At the derived from a Pourbaix diagram (r2SCAN+U, with tabulated energies of ions and oxides) level, monoclinic CoTeO4 (P2_1/c) shows a largest driving force per Co atom to decompose in water at pH 0 from 1.23 to 1.8 V of 0.56 eV. According to derived from a Pourbaix diagram (r2SCAN+U, with tabulated energies of ions and oxides), rhombohedral BaCo2P2O8 (R-3) has a largest driving force per Co atom to decompose in water at pH 0 from 1.23 to 1.8 V of 1.25 eV.